First-principles data

BiSbTe3 [P21/m] / MACE-MPA-0 (machine-learned potential) / mean atomic volume: 37.0 A^3/atom
tetragonal Au$_{2}$AgSn intermetallic [I$\bar{4}$m2] / TM / enthalpy of formation: -0.11 eV per atom
monoclinic Se1 Sr3 Te2 [C2/m] / r²SCAN / mean atomic volume: 35.3 A^3/atom
PbSb2O6-type SrSb2O6 [P-31m] / PET-OMat-S+D3(BJ) (machine-learned potential) / mean atomic volume: 14.7 A^3/atom [experiment: volume 14.35 Å³/atom (294 K, diffraction)]
rhombohedral Al1 As3 Ga4 Sb2 [R3m] / r²SCAN (remark: without LO-TO splitting) / ω$_{max}$(Γ): 368 cm⁻¹
orthorhombic Al1 Ba2 Ga1 Ge2 Zn4 [Amm2], on the lattice of Ba2Zn4AlGaSn2 / PBEsol (remark: without LO-TO splitting) / ω$_{max}$(Γ): 239 cm⁻¹
In3Ga2As4P [R3m] / PET-OMAD-S (machine-learned potential) / mean atomic volume: 25.5 A^3/atom
tetragonal N1 P1 Sc2 [P4/mmm] / HSE12 (remark: without LO-TO splitting) / ω$_{max}$(Γ): 453 cm⁻¹
Ni2SmP2 [Fmmm], +2% (001) biaxial strain / HSE06 / total magnetic moment per atom: 0.00 Bohr magnetons per atom
monoclinic strontium gallium silicide Sr$_{2}$GaSi [C2] / PBEsol / DOS within ~0.4 eV of E$_{F}$: 0.503 states/eV per atom / highest Γ-point phonon frequency of the simulation cell: 261.9 cm⁻¹
A15 Mo$_{3}$Sn [Pm$\bar{3}$n], +0.8% biaxial strain in the (110) plane / r²SCAN (remark: without LO-TO splitting) / ω$_{max}$(Γ): 240 cm⁻¹
tetragonal As2 Cr3 O2 Sr2 [I$\bar{4}$m2], -1% biaxial strain in the (001) plane / HSEsol / theoretical band gap E$_{g}$: 0.00 eV
orthorhombic titanium molybdenum silicide Ti$_{3}$MoSi$_{2}$ [Fmm2], +2% uniaxial strain along [010], other dimensions held / r²SCAN / DOS within ~0.2 eV of E$_{F}$: 0.755 states/eV per atom / strain-induced change in total energy: 6.308 meV atom⁻¹ / axial stress under uniaxial loading (tensile positive): 6.399 GPa
trigonal scandium indium nitride ScIn$_{2}$N$_{3}$ [P$\bar{3}$m1] / HSE06 / theoretical band gap E$_{g}$: 2.22 eV
monoclinic barium calcium palladium oxide BaCaPdO$_{4}$ [P2/m] / r²SCAN / highest Γ-point phonon frequency of the simulation cell: 505.8 cm⁻¹ / enthalpy of mixing ΔH$_{mix}$ from the Cmmm end members Ba$_{2}$PdO$_{4}$ and Ca$_{2}$PdO$_{4}$: -5.585 meV atom⁻¹
tetragonal CuPt$_{2}$Zn intermetallic [I$\bar{4}$m2] / HSE06 / lowest zone-center optical phonon frequency (negative if imaginary): 104.1 cm⁻¹
rhombohedral Cd4 S1 Se1 Te2 [R3m], +1% biaxial strain in the (0001) plane, other dimensions held / LDA / theoretical band gap E$_{g}$: 0.00 eV
EuC2 [I4/mmm], +2% biaxial strain in the (001) plane / r²SCAN (remark: without LO-TO splitting) / ω$_{max}$(Γ): 1811 cm⁻¹ [experiment: unstrained EuC2 (C2/c): highest zone-centre phonon 1837 cm⁻¹ (powder, Raman)]
tetragonal SrIr$_{2}$In$_{2}$ intermetallic [I4/mmm] / r²SCAN+rVV10 / enthalpy of formation: -0.40 eV per atom
tetragonal titanium tin oxide TiSnO$_{4}$ [I4$_{1}$/amd] / BEEF-vdW / mean atomic volume: 12.6 A^3/atom
tetragonal ZnAg$_{3}$Zr$_{4}$Bi$_{4}$ intermetallic [I4mm] / r²SCAN / lowest zone-center optical phonon frequency (negative if imaginary): 56.35 cm⁻¹
tetragonal strontium calcium tin oxide SrCa$_{2}$SnO [P4/mmm] / SCAN+rVV10 / mean atomic volume: 23.8 A^3/atom
tetragonal LaAg$_{2}$Al$_{2}$ intermetallic [I4/mmm], -0.75% biaxial strain in the (110) plane / PET-MAD-S 1.6 (machine-learned potential) (remark: doubtful: it relaxed to a cell whose proportions differ from the given one's by over 8%) / strain-induced change in total energy: 0.994 meV atom⁻¹ / mean biaxial stress (tension positive): -0.906 GPa
monoclinic calcium molybdenum oxide Ca$_{2}$MoO$_{5}$ [C2], at 6 GPa / HSE06 / theoretical minimum direct energy gap: 4.695 eV
Cu2ZrSeS2 [Cm] / HSE06 / mean atomic volume: 20.0 A^3/atom
ScHfZr2 [P4/mmm] / PBEsol (remark: without LO-TO splitting) / ω$_{max}$(Γ): 196 cm⁻¹
rhombohedral Ge4 N8 Si1 Zr1 [R3m] / HISS / theoretical band gap E$_{g}$: 3.42 eV
tetragonal Y$_{3}$CoZn$_{2}$ intermetallic [P4/mmm] / r²SCAN / lowest zone-center optical phonon frequency (negative if imaginary): 77.06 cm⁻¹
trigonal potassium indium molybdenum oxide KInMo$_{2}$O$_{8}$ [P$\bar{3}$m1] / PBEsol (remark: doubtful) / directionally averaged hole effective mass (harmonic mean): 2.877 m0
ScSbGa2O6 [Pcc2] / HSE06 / enthalpy of formation: -2.14 eV per atom
rhombohedral beryllium cadmium sulfide Be$_{3}$Cd$_{5}$S$_{8}$ [R3m] / HSE06 / theoretical minimum direct energy gap: 2.643 eV
cubic HgO$_{2}$ (mercuric peroxide) [Pa$\bar{3}$], at 10 GPa / PBEsol / DOS within ~0.4 eV of E$_{F}$: 0.255 states/eV per atom